Tl (space group P63/mmc), -1% biaxial strain in the (0001) plane / PW91 / density of states within about 0.2 eV of the Fermi level: 0.438 states/eV per atom / mean Fermi velocity: 10.96 10⁵ m/s / mean in-plane stress, positive in tension: -0.519 GPa
Pd2CoNiGe2Si2 (space group #6) / DFT-PBEsol / density of states within about 0.2 eV of the Fermi level: 0.293 states/eV per atom
ordered MnSe0.5Te0.5 (space group #115) / DFT-PBEsol (remark: not the ground state; doubtful) / density of states within about 0.2 eV of the Fermi level: 0.538 states/eV per atom / spin polarisation near the Fermi level: -36.86 %
Ti2BSn (space group #194) / rSCAN / density of states within about 0.2 eV of the Fermi level: 0.331 states/eV per atom
MnZnSe2 (space group P-3m1) / DFT-PBEsol / density of states within about 0.2 eV of the Fermi level: 0.332 states/eV per atom / mean Fermi velocity: 3.303 10⁵ m/s / spin polarisation near the Fermi level: 7.60 % / largest spin moment on one atom: 4.055 μB
ordered Zr0.5Ti0.5N (space group #123), -1.5% [001] uniaxial strain / DFT-PBEsol / density of states within about 0.2 eV of the Fermi level: 0.414 states/eV per atom / mean Fermi velocity: 7.386 10⁵ m/s
B2 LaZn / revPBE / density of states within about 0.2 eV of the Fermi level: 1.062 states/eV per atom / mean Fermi velocity: 4.050 10⁵ m/s
Rb2WCl6 (space group #225) / rSCAN / density of states within about 0.2 eV of the Fermi level: 1.232 states/eV per atom
FeCoNi2 (space group #119) / DFT-PBEsol / density of states within about 0.2 eV of the Fermi level: 1.067 states/eV per atom / mean Fermi velocity: 2.499 10⁵ m/s / spin polarisation near the Fermi level: -67.57 % / largest spin moment on one atom: 2.651 μB
NbSi3C2Ge2 (space group #38), pressurized to 2.5 GPa / rev-vdW-DF2 / density of states within about 0.2 eV of the Fermi level: 0.319 states/eV per atom
WGeSi (space group Cm), +1% uniaxial strain along [010] / DFT (LDA) / density of states within about 0.2 eV of the Fermi level: 0.148 states/eV per atom / energy relative to the unstrained cell: 1.732 meV/atom / uniaxial stress, positive in tension: 4.224 GPa
Ni2InSb (space group P21) / DFT-PBE / density of states within about 0.2 eV of the Fermi level: 0.476 states/eV per atom
AuGaS2 (space group #187), lattice parameters set to TlGaS2 values / DFT (LDA) / density of states within about 0.2 eV of the Fermi level: 0.302 states/eV per atom
α-molybdenum monoboride, -0.8% equibiaxial strain in (001) / DFT (LDA) (remark: doubtful: the average over energy may be far from the value at the Fermi level itself, and can even change the other way) / density of states within about 0.2 eV of the Fermi level: 0.318 states/eV per atom
Ta3MoSe6 (space group R3) / DFT-PBE (remark: doubtful: the average over energy may be far from the value at the Fermi level itself, and can even change the other way) / density of states within about 0.2 eV of the Fermi level: 0.615 states/eV per atom
Ta2NbSi6 (space group #21), -2% equibiaxial strain in (001) / BLYP / density of states within about 0.2 eV of the Fermi level: 0.361 states/eV per atom
ZrVS4 (space group #187), -0.5% equibiaxial strain in (0001) / DFT-PBE / density of states within about 0.2 eV of the Fermi level: 0.318 states/eV per atom / spin polarisation near the Fermi level: -51.53 % / largest spin moment on one atom: 0.801 μB
A15 V3Ga (space group Pm-3n) / DFT-PBEsol / density of states within about 0.2 eV of the Fermi level: 1.855 states/eV per atom / spin polarisation near the Fermi level: -3.26 % / largest spin moment on one atom: 0.155 μB
MoVSe4 (space group #187), lattice parameters set to MoVS4 values / PBE+D3(BJ) / density of states within about 0.2 eV of the Fermi level: 0.396 states/eV per atom / spin polarisation near the Fermi level: -14.72 % / largest spin moment on one atom: 0.461 μB
Zr2Fe4SnC (space group #123), lattice parameters set to Ti2Fe4SnC values / rSCAN (remark: doubtful) / density of states within about 0.2 eV of the Fermi level: 0.157 states/eV per atom
Pb2NiN2 (space group #139) / TPSS / density of states within about 0.2 eV of the Fermi level: 0.741 states/eV per atom
hcp cadmium metal (space group #194), -3% equibiaxial strain in (0001) / DFT-PBEsol (remark: doubtful: the k-mesh, or the interpolation on it, may be too coarse) / density of states within about 0.2 eV of the Fermi level: 0.198 states/eV per atom / mean Fermi velocity: 15.12 10⁵ m/s / energy relative to the unstrained cell: 28.47 meV/atom / mean in-plane stress, positive in tension: -7.633 GPa
TiNbSi4 (space group #38) / DFT-r2SCAN / density of states within about 0.2 eV of the Fermi level: 0.384 states/eV per atom
K2WAgBr6 (space group Fm-3m) / DFT-PBEsol / density of states within about 0.2 eV of the Fermi level: 1.172 states/eV per atom
TiHfCN (space group #156) / TPSS / density of states within about 0.2 eV of the Fermi level: 0.574 states/eV per atom / mean Fermi velocity: 3.164 10⁵ m/s
ordered Sr0.5Ca0.5RuO3 (space group #123), pressurized to 4 GPa / revPBE (remark: doubtful) / density of states within about 0.2 eV of the Fermi level: 0.454 states/eV per atom / largest spin moment on one atom: 1.166 μB
Sb (space group Pm-3m), at 6 GPa / DFT-PBE (remark: doubtful) / density of states within about 0.2 eV of the Fermi level: 0.447 states/eV per atom
Ni2MnGa (space group #225) / DFT-r2SCAN / density of states within about 0.2 eV of the Fermi level: 0.701 states/eV per atom / mean Fermi velocity: 4.152 10⁵ m/s / spin polarisation near the Fermi level: -50.46 % / elastic constant C11: 118.9 GPa / elastic constant C12: 185.1 GPa / elastic constant C44: 121.1 GPa; vs expt.: C11 = 152 GPa (ultrasonic velocities at room temperature), C12 = 143 GPa (ultrasonic velocities at room temperature), C44 = 103 GPa (L2_1)
Pd2Au (space group #71), shear strain of +4.5% between the [100] and [010] directions / DFT (LDA) / density of states within about 0.2 eV of the Fermi level: 1.321 states/eV per atom
HfZrTiS6 (space group #156) / DFT-PBE / density of states within about 0.2 eV of the Fermi level: 0.351 states/eV per atom
rock-salt HfN (space group Fm-3m) / DFT-r2SCAN / density of states within about 0.2 eV of the Fermi level: 0.296 states/eV per atom / mean Fermi velocity: 11.13 10⁵ m/s / shear modulus (Hill average): 168.6 GPa / Young's modulus (Hill average): 424.1 GPa / elastic constant C11: 633.0 GPa / elastic constant C12: 121.8 GPa; vs expt.: shear modulus = 174 GPa (rock salt), Young's modulus = 420 GPa (ceramic, 298 K, stoichiometric, porosity unknown), C11 = 679 GPa (rock salt), C12 = 119 GPa (rock salt)
stannite Cu2ZnGeTe4, +0.8% equibiaxial strain in (001) / optB88-vdW (remark: doubtful) / density of states within about 0.2 eV of the Fermi level: 0.079 states/eV per atom